Mg2WRh3 (space group P4/mmm), Ru_Rh center (next to 8 Mg and 4 Rh), 1 in every 12 substituted; BEEF-vdW; energy of substitution 1.41 eV
hexagonal ZrO (space group P-62m), (10-11) surface, 5.2 Å film; PBEsol; DOS near EF (about ±0.2 eV) 0.595 states/eV per atom
Ag3CuAl2 (space group P4mm); PET-OMAD-S (machine-learned potential); formation energy -0.07 eV/atom
Na3CrO4 (space group I-42m); PET-OMat-S (machine-learned potential); polycrystalline shear modulus in the Voigt-Reuss-Hill approximation 16.99 GPa; E_Hill 45.54 GPa; elastic stiffness coefficient c11 66.91 GPa; elastic stiffness coefficient c12 35.99 GPa; elastic stiffness coefficient c13 41.73 GPa; elastic stiffness coefficient c33 55.29 GPa
Hf2Ti2S5Se3 (space group P3m1), vanadium atom occupying a Hf lattice site (site 1 of 2), 1 in every 8 substituted; r2SCAN+D3(BJ); unit-cell parameter a 3.551 Å; cell parameter along the c axis 23.61 Å; average distance from the impurity site to the 6 nearest atoms 2.488 Å; relative variation of the volume per atom -1.349 %
Y4CuIn (space group P21/m); r²SCAN; unit-cell parameter a 5.303 Å; b lattice parameter 7.129 Å; cell parameter along the c axis 8.693 Å
TiNi4P2 (001) surface (space group P42/mnm), 7.0-Å-thick slab; PBEsol; γ_surf 2.23 J/m^2
InSnI3 (space group Cmcm), S_I center (site 2 of 2), 1 in every 18 substituted; HSE06; theoretical largest gap near EF 0.863 eV; theoretical electronic gap between occupied and empty levels 0.863 eV; total spin moment per cell 1 Bohr magnetons; largest local spin magnetic moment μ_spin 0.270 Bohr magnetons
ordered Zr0.25Ti0.75Zn2 (space group P3m1), v_Ti× center (next to 4 Ti and 12 Zn), 36-atom supercell; r2SCAN+D3(BJ)-ATM; DOS near EF (about ±0.4 eV) 0.469 states/eV per atom; spin polarization ratio near the Fermi energy -3.35 %; total spin moment per cell 13.84 Bohr magnetons; largest local spin magnetic moment μ_spin 1.461 Bohr magnetons
V3Ir (110) surface (space group Fm-3m), 8.4-Å-thick slab; HISS+SOC; vacuum work function 4.90 eV
TiSi2-type RuAl2; r²SCAN; unit-cell parameter a 4.707 Å; b lattice parameter 7.979 Å; cell parameter along the c axis 8.783 Å [experiment: a = 4.715 Å (on the paper's own axes)]
Li2SrSnSe4 (space group I-42m), Li_i× center, 32-atom supercell, referenced to the pure elements; HSE06 (remark: doubtful: it includes the strain energy of another functional's geometry); defect formation energy 0.42 eV
TaNb3AsP3 (space group Cm), N_P center (site 5 of 6), 1 in every 12 substituted; r2SCAN+SOC (remark: doubtful: it includes the strain energy of another functional's geometry); energy of substitution 1.49 eV
MgLaPdSi2 (100) surface (space group I-4m2), 10.4-Å-thick slab; HSE06 (remark: doubtful: it includes the strain energy of another functional's geometry); γ_surf 1.47 J/m^2
NaCl-type lithium iodide (110) surface, 4.2-Å-thick slab; r²SCAN; conduction band minimum below the vacuum level 1.76 eV [experiment: LiI (Fm-3m): electron affinity 1.4 eV]
melilite-type Ba2CuGe2O7 (100) surface, 12.7-Å-thick slab; HSE06; γ_surf 1.53 J/m^2